Computed values

RPBE predicts that BaPd5As2(103) in No. 71 has a work function of 3.9 eV.
r2SCAN+rVV10 predicts that cubic antiperovskite Ca3AuN has a mean atomic volume of 22 Å³ per atom. Measurements on it find a volume of 22.42 Å³/atom (diffraction).